Simulation summary

compound, symmetry, case, functional, remark, volume [Å³ per atom], experiment
Cs2Na2Mg4AsP3, "I4mm, no. 107", -, GGA-PBEsol, -, 26.9, -
CuNb2Sb3, "P-4m2, no. 115", -, GGA-PBEsol, -, 19.3, -
LaNiBi, "F-43m, no. 216", -, LDA, -, 23.7, -
dhcp Pd, "P6_3/mmc, no. 194", +0.8% uniaxial deformation along [11-20], MEAM (force field), -, 14.7, unstrained Pd (Fm-3m): volume = 14.71 Å³/atom (diffraction)
SrIrZn2, "R3m, no. 160", ε_biax = -1.5% in the (0001) plane, HSE12s, -, 22.1, -
MgHfBi, P4/nmm, -, HSE, -, 23.9, -
Mg2H2O3, P-3m1, -3% uniaxial strain along [11-20], r2SCAN+D3(BJ), -, 8.2, -
CaMgIn, "P4/nmm, no. 129", under 1 GPa pressure, HSE, -, 27.5, -
BaFe2PAs, "I4mm, no. 107", -, r2SCAN+rVV10, -, 18.3, -
Au2ZnSiS2Se2, "C2, no. 5", -, vdW-DF3-opt2, -, 22.1, -
AgCdCl3, "C2/m, no. 12", -, PET-OMAD-S (machine-learned potential), -, 24.1, -
α-AgGaO2, -, ε_biax = -2% in the (0001) plane, PET-OMAD-S (machine-learned potential), -, 11.5, "unstrained AgGaO2 (Pna21): volume = 13.59 Å³/atom (293 K, diffraction)"
AuCuGa2Te4, "I-42m, no. 121", -, HSE, -, 28.7, -
Ca3La3AsP2S3, "Cm, no. 8", -, r²SCAN, -, 26.3, -
Mg2CdZnO4, "P-4m2, no. 115", under 6 GPa pressure, GGA-PBEsol, -, 12.3, -
Sn2GeSi5, P-42m, -, TPSS, -, 24.2, -
Ba2SnNbO6, "Fm-3m, no. 225", -, GGA-PBEsol, -, 14.7, -
MoN, "P6_3/mmc, no. 194", under 3 GPa pressure, TPSS, -, 10.0, MoN (P63mc) at ambient pressure: volume = 10.01 Å³/atom (diffraction)
MnSiO3, "R-3, no. 148", ε_biax = -0.8% in the (0001) plane, HISS, -, 9.3, unstrained MnSiO3 (P-1): volume = 11.60 Å³/atom (diffraction)
Ta6NiPt3, "Amm2, no. 38", ε_biax = -0.75% in the (100) plane, EAM (force field), -, 16.6, -
MgHg3ZnTe5, "R3m, no. 160", -, r2SCAN+D3(BJ)-ATM, -, 33.3, -
NbVW, "P-3m1, no. 164", -, BEEF-vdW, -, 15.9, -
NiAuBi2, P-3m1, -, LDA, -, 21.5, -
L10 MnPd, -, -, OFR2, not the ground state, 14.6, volume = 14.84 Å³/atom (diffraction)